DFT results

SrNb2O6 (strontium metaniobate) (space group No. 62) by r2SCAN -> volume 13.2 Å³/atom [experiment: SrNb2O6 (P21/c): volume = 13.18 Å³/atom (diffraction)]
ordered Hg0.125Zn1.875NbN3 (space group No. 1) by r2SCANh -> volume 12.7 Å³/atom